Calculated properties

SrLa5Au6 (C2/m), substitutional Ag impurity at the Au site (AgAu) (next to 6 Au, 6 La and 2 Sr), 1 in 18; r2SCAN; substitution energy 1.2 eV
TiCr2, film, in (10-10) orientation,, about 8 Å thick, with Fe for the outermost Cr; optPBE-vdW; work function 4.2 eV
MnSn (P6/mmm); PBEsol; E_form 0.0 eV/atom
Mg3La4Ag (P4/mmm), neutral La interstitial, 32-atom cell; LDA; density of states N(E) averaged over approximately EF ± 0.4 eV 0.909 states/eV per atom
Hf3RuCu2 (110) (P4/mmm), 9.1 Å film; optB88-vdW; theoretical band-gap energy 0.0 eV
CaPt3Ga2 (P6/mmm); HSE06; atomic volume 18 A^3/atom
Hg2Zn4S3Se3 (P1); revTPSS; theoretical largest gap near EF 0.596 eV; theoretical E_LUMO − E_HOMO 0.596 eV
Mg6AuBi2 (P-62m), (10-10) surface, 13.2 Å film; SCAN+rVV10 (remark: doubtful: it includes the strain energy of another functional's geometry); surface formation energy 0.6 J m-2
TiPd (P4/mmm); rev-vdW-DF2; density of states N(E) averaged over approximately EF ± 0.2 eV 1.168 states/eV per atom; Fermi velocity averaged over the Fermi surface 3.742 10⁵ m/s
Ti4VGa5 (110) (P4/mmm), 3.9 Å film; PBEsol; density of states N(E) averaged over approximately EF ± 0.2 eV 0.837 states/eV per atom; spin polarisation near the Fermi level -47.96 %; largest on-site spin moment 0.732 Bohr magnetons
IrPTe (001) (Pbca), 18.3 Å film; LDA; electron affinity 4.5 eV
LiO2 (Pbca); PBEsol; atomic volume 9 A^3/atom; vs expt.: LiO2 (Fm-3m): volume = 8.59 Å³/atom (diffraction)
GaSF, isolated sheet; WC (remark: doubtful); IP 7.1 eV
FrLi2AgS2 (C2/m); rSCAN; lowest photon energy hν with α ≥ 10 μm⁻¹ 3.534 eV; R(589 nm) 11.32 %; 589 nm refractive index 2.014; optical constant k at λ = 589 nm 0.000; 193 nm refractive index 1.320; optical constant k at λ = 193 nm 0.738
La2CoCrO6 (R-3), neutral La vacancy (VLa), 40-atom cell; HSE06; theoretical largest gap near EF 1.004 eV; theoretical E_LUMO − E_HOMO 1.004 eV; total magnetic moment per cell 9 Bohr magnetons; largest on-site spin moment 2.445 Bohr magnetons
CaSn2Br6 (C2/m), isolated sheet, 1 layer; r2SCAN+rVV10; electron affinity 3.7 eV
Sc3NiZn2 (010) (Cmmm), 20.6 Å film; MS-PBEl (remark: doubtful: it includes the strain energy of another functional's geometry); surface formation energy 1.4 J m-2
RuAl6Si2 (P-62m), (10-10) surface, 11.7 Å film; WC; density of states N(E) averaged over approximately EF ± 0.2 eV 0.224 states/eV per atom
Y2PdGa (110) (P4/mmm), 12.4 Å film; r2SCAN+SOC; work function 3.5 eV
Zr2Ti3NbN6 (P3m1), substitutional Hf impurity at the Zr site (HfZr) (site 1 of 2), 1 in 8; PBEsol; density of states N(E) averaged over approximately EF ± 0.4 eV 0.390 states/eV per atom
ScNbSi (100) (P4/nmm), 9.6 Å film; optB86b-vdW; work function 3.9 eV
V3GaC (Cmcm); optPBE-vdW; density of states N(E) averaged over approximately EF ± 0.4 eV 0.703 states/eV per atom
HfAs (R3m); r2SCAN; density of states N(E) averaged over approximately EF ± 0.4 eV 0.263 states/eV per atom
ScIn3GaN5 (11-20) (R3m), 5.2 Å film; AM05; theoretical lowest direct band-gap energy E_dir 0.650 eV
AgCu9 (Cmmm); MS-B86bl; density of states N(E) averaged over approximately EF ± 0.2 eV 0.302 states/eV per atom
FrVTe2 (001) (C2/c), 11.3 Å film; HSE06 (remark: doubtful); electron affinity 3.6 eV
Hf2InB2 (110) (Cmmm), 6.1 Å film; r2SCAN+SOC; work function 3.7 eV
TaW6 (100) (I4/mmm), 4.8 Å film; PET-OMAD-S (machine-learned potential); surface formation energy 4.1 J m-2
MoFePtNi, (100) film, about 7 Å thick; r2SCAN (remark: doubtful); work function 4.7 eV
La2Cu3Ge (Fmmm), neutral La vacancy (VLa) (next to 8 Cu and 4 Ge), 36-atom cell, from the pure elements; PBEsol; formation enthalpy 3.7 eV
Cd3Zn2Se3TeS (Cm); PBEsol+D3(BJ); hole effective mass (harmonic mean over directions) 0.499 m_0
Ag3AsS4 (100) (Pmn2_1), 15.5 Å film; r2SCAN+D3(BJ)-ATM; electron affinity 4.6 eV